First-principles data

With r²SCAN, we obtain for Y4TiN5 (I4) a calculated band-gap energy of 0.00 eV.

Calculations on Hf15WO32 (P1) with r²SCAN (remark: the magnetic order is undecided) yield a net magnetization of 0.04 μ_B/atom.

Calculations on Ag3B5O9 (P2_12_12_1) with r²SCAN yield a net magnetization of 0.00 μ_B/atom.

Calculations on Be15MoS16 (I-42m) with HSE06 yield a calculated band-gap energy of 1.16 eV.

With r²SCAN+rVV10, we obtain for OsMo7Se16 (P1) a max. atomic moment of 0.51 μB, a J_s of 0.00 T and a ferromagnetic stabilization energy relative to the lowest competing magnetic order of -5 meV per magnetic atom.

Calculations on BaPbTi2O6 (Amm2) with r²SCAN yield a shear modulus of 59 GPa and an elastic modulus (E) of 145 GPa.

With r²SCAN, we obtain for a (10-14)-oriented Sc4Te2Se surface (R-3m) a surface energy γ of 0.58 J/m^2.

With r²SCAN, we obtain for Cu2SiS3 (Imm2) a formation energy of -0.54 eV/atom.

With r²SCAN, we obtain for a (110)-oriented orthorhombic tritantalum pentanitride surface a surface energy γ of 1.24 J/m^2.

Calculations on a neutral Si-site vacancy in gadolinium disilicate (P2_1/c) with r²SCAN yield a change in net magnetic moment per vacancy of 0.00 μB.

With r²SCAN, we obtain for CuBe2GaTe4 (I-42m) a net magnetization of 0.00 μ_B/atom.

With r²SCAN+rVV10, we obtain for Cs2Cu2TiSe4 (P4_2/mcm) a formation energy of -1.15 eV/atom.

With HSE06, we obtain for Ga2ZrO5 (Cmcm) a calculated band-gap energy of 5.28 eV.

With r²SCAN+rVV10, we obtain for Ca2Cu3O5 (Cmmm) a mean atomic volume of 11.6 Å^3/atom.

With r²SCAN, we obtain for Sc3InS6 (C2/c) a formation energy of -1.81 eV/atom.

Calculations on ordered InAs0.25P0.75 (Amm2) with the study of doping limits (r²SCAN, against HSE06's band edges) yield an n-type doping limit (E_CBM − E_F) of -0.98 eV, a p-type doping limit above the VBM of -0.47 eV and a doping limit (lesser of n-type and p-type) of -0.98 eV.

With r²SCAN, we obtain for a (111)-oriented Ta2Ni3 surface (P4/nmm) (spin polarization neglected) a surface energy γ of 2.58 J/m^2.

Experimentally, SnO2 (P42/mnm) has a band gap of 3.5 eV (approximate) and a band gap of 3.6 eV (n-type). With HSE06, we obtain for rutile SnO2 (P42/mnm) a calculated direct gap E_g^dir of 2.56 eV and a calculated E_g^SOC of 2.56 eV.

With r²SCAN, we obtain for a (12-1)-oriented Cu8Sn3GeS12 surface (P1) a surface energy γ of 0.38 J/m^2.

With r²SCAN+rVV10, we obtain for the (210) surface of α-Cs2MoO4 (Pnma) a surface energy γ of 0.35 J/m^2.

Measurements on Mg2PN3 (Cmc21) find a band gap of 5.0 eV (powder, diffuse reflectance). Calculations on Mg2PN3 (Cmc21) with HSE06 yield a calculated band-gap energy of 5.10 eV.

Calculations on MnFe15P64 (C2) with r²SCAN yield a K_0 of 146 GPa.

With r²SCAN, against HSE06's band edges, we obtain for Sn incorporated on the Ta sublattice in Ba2Ta2O7 (Cmcm) a donor ionization energy of 2.82 eV.

Calculations on V5Sb4 (I4/m) with PBEsol yield a density of 7.66 g/cm³, an E_compound − E_competing phases of 39 meV/atom and a D(E_F) of 0.68 per eV per atom.